orthorhombic InPO4 (Cmcm), with the lattice vectors of BiPO4 by DFT (PBEsol) → lowest optical phonon at the zone centre (negative if imaginary) -60.22 cm⁻¹
MgCdCu (P4/nmm) by PET-MAD-S 1.6 (machine-learned potential) → volume 17.3 Å³/atom
L12 Ni3Ge (Pm-3m), -0.8% uniaxial strain along [111] by HSE06 hybrid DFT → density of states within about 0.2 eV of the Fermi level 0.352 states/eV per atom, mean Fermi velocity 1.882 10⁵ m/s, energy relative to the unstrained cell 0.644 meV/atom, uniaxial stress, positive in tension -2.384 GPa
orthorhombic ZrTa2Si6 (C222) by TPSS → formation energy -0.57 eV/atom
AgTlSSe (I212121) by DFT-LDA (remark: doubtful: it includes the strain energy of another functional's geometry) → formation energy -0.15 eV/atom
CaMo2O4 (I41/amd), +3.6% uniaxial strain along [100] by PBEsol+U+SOC → largest spin moment on one atom 2.537 μB, largest orbital moment on one atom, in size 0.079 μB
monoclinic NiPt2Fe (C2/m) by r2SCAN meta-GGA → net magnetic moment 1.26 μB/atom
hexagonal IrLaGe (P63/mmc) by r2SCAN meta-GGA → density of states within about 0.2 eV of the Fermi level 0.733 states/eV per atom, Drude plasma energy (mean over directions) 4.158 eV, Drude plasma energy (in the basal plane) 4.436 eV, Drude plasma energy (along c) 3.537 eV, resistivity times mean free path, ρλ (mean over directions) 14.17 10⁻¹⁶ Ω m², resistivity times mean free path, ρλ (in the basal plane) 13.66 10⁻¹⁶ Ω m²
rhombohedral Ga7P5As2 (R3m) by r2SCAN+rVV10 → calculated smallest direct gap 1.469 eV
tetragonal GaNi2Pd (P4/mmm), (110) plane strained biaxially by -1.6% by revTPSS → density of states within about 0.2 eV of the Fermi level 0.749 states/eV per atom, mean Fermi velocity 2.876 10⁵ m/s, spin polarisation near the Fermi level -53.97 %, largest spin moment on one atom 0.384 μB
orthorhombic Ta2Zr2SiGe (Cmcm) by PET-MAD-S 1.6 (machine-learned potential) → formation energy -0.73 eV/atom
tetragonal SnAl2ZnAs4 (I-42m) by DFT (PBEsol) → mean electron effective mass 0.06 m_e
hexagonal HfSi2 (P6422) by DFT (PBEsol) → density of states within about 0.2 eV of the Fermi level 0.353 states/eV per atom
Ga8TeSe7 (P3m1) by GLLB-SC → calculated smallest direct gap 1.185 eV
tetragonal Mn6CrVNb4 (I4/mmm) by MACE-MPA-0 (machine-learned potential) → transverse speed of sound in a polycrystal 2.809 km/s, elastic Debye temperature 394.3 K
beta-NaFeO2-type MgSiN2, -2.4% uniaxial strain parallel to [100] by M05 → calculated band gap 7.03 eV; vs observed: unstrained MgSiN2 (wurtzite-type superstructure, orthorhombic, Pna21): band gap 5.6 eV (powder, X-ray absorption and emission spectroscopy)